tetragonal BaLaCo2O6 in P4/mmm, +1% biaxial strain in the (001) plane | PBEsol (remark: doubtful) | net spin moment: 0.4 Bohr magnetons per atom; vs lab value: unstrained Ba0.5La0.5CoO3 (P4/mmm): saturation moment per atom 0.4 μB (5 K, SQUID magnetometry)
Fe4CoPtNi4 in Pm | PBE | net spin moment: 1.5 Bohr magnetons per atom
tetragonal V3PtZn8 in P4/mmm | PBEsol (remark: not the ground state) | net spin moment: 0.0 Bohr magnetons per atom
orthorhombic MnFePtNi5 in Immm, +1% uniaxial strain along [001] | r²SCAN | net spin moment: 1.3 Bohr magnetons per atom